DFT results

At the DFT-PBE level, scandium tantalum oxide (ScTaO4) in I-4m2, No. 119 shows an atomic volume of 13.5 Å^3/atom.

At the optB88-vdW level, ZrSSe in P3m1 shows an atomic volume of 24.4 Å^3/atom.

According to DFT-PBE, FeRhAl2 intermetallic in Fm-3m, No. 225 has an atomic volume of 12.8 Å^3/atom.

According to Tersoff (force field), wurtzite GaAs in P63mc has an atomic volume of 22.6 Å^3/atom. In experiments on GaAs (F-43m), the volume is 22.59 Å³/atom (diffraction).

According to DFT (r2SCAN), Hg2SeTe in P3m1, No. 156 has an atomic volume of 32.7 Å^3/atom.

According to PET-OMat-S (machine-learned potential), strontium zirconium titanium oxide (Sr2ZrTiO6) in Fm-3m, No. 225 (+2% uniaxial strain along [111]) has an atomic volume of 13.5 Å^3/atom.

At the MACE-MPA-0 (machine-learned potential) level, NiAs-type NiTe in P63/mmc (-0.5% biaxial strain in the (0001) plane) shows an atomic volume of 18.6 Å^3/atom. Experiment gives unstrained NiTe (P63/mmc) a volume of 18.15 Å³/atom (diffraction).

At the DFT-PBE level, Ti3Co2Ge2Si in Cmcm, No. 63 shows an atomic volume of 14.3 Å^3/atom.